When SnS2 (2H polytype, hexagonal layered, P-3m1) is measured, the band gap is 2.25 eV (single crystal, 300 K, FTIR optical absorption).
Task: estimate the mBJ result for SnS2 (P-6m2, #187).
Answer: calculated band gap 1.25 eV